Crystal & Space group & System & Functional & Result & experiment \\
\hline
intermetallic SrMgSn & No. 62 & - & r²SCAN & volume per atom 29.6 Å³/atom & volume 29.35 Å³/atom (diffraction) \\
sodium cobalt zirconium fluoride NaCoZr$_2$F$_{11}$ & No. 12 & - & r2SCAN+U & calculated minimum direct band gap 4.09 eV & - \\
Ca$_2$(BH$_4$)$_3$Cl & No. 20 & - & r²SCAN & volume per atom 10.6 Å³/atom & - \\
LiCl·H$_2$O & No. 25 & - & r2SCAN+rVV10 & E$_f$ -1.48 eV/atom & LiCl(H2O)1 (phase not stated): formation enthalpy -170.31 kcal/mol (298 K) \\
SrAlPO & P63mc & - & r²SCAN & total magnetic moment per atom 0.00 μB per atom & - \\
Th2SeS3 & Pmc21 & - & rev-vdW-DF2 & calculated minimum direct band gap 0.60 eV & - \\
Si2B2O7 & C2 & no spin & r²SCAN & E$_f$ -2.79 eV/atom & - \\
rubidium thallium lead fluoride RbTlPb$_2$F$_6$ & No. 99 & - & HSEsol & calculated minimum direct band gap 3.54 eV; volumetric mass density 6.95 g/cm3 & - \\
hafnium cobalt boride HfCo$_3$B & No. 221 & spin-unpolarized & r²SCAN & volume per atom 11.2 Å³/atom & - \\
cesium lithium vanadium oxide Cs$_2$LiVO$_4$ & No. 36 & - & r²SCAN & calculated minimum direct band gap 4.46 eV & - \\
Bi2WO6 & Aea2 & - & HSE06 & calculated band-gap energy 3.32 eV & - \\
iron nickel phosphide FeNiP & No. 119 & - & r²SCAN & E$_f$ -0.39 eV/atom & - \\
intermetallic LiMg$_7$Sn$_4$ & No. 215 & - & PBE & total magnetic moment per atom 0.00 μB per atom & - \\
barium rhodium germanide BaRh$_4$Ge$_4$ & No. 87 & spin-unpolarized & r²SCAN & volumetric mass density 7.50 g/cm3; cohesive energy E$_c$ 4.88 eV/atom; total DOS at the Fermi energy 0.318 per eV per atom & - \\
ZrTiAsO & No. 129 & - & r²SCAN & E$_f$ -1.94 eV/atom & - \\
intermetallic Ni$_2$Al & No. 139 & - & r²SCAN & volumetric mass density 7.10 g/cm3; cohesive energy E$_c$ 4.73 eV/atom; total DOS at the Fermi energy 0.572 per eV per atom & - \\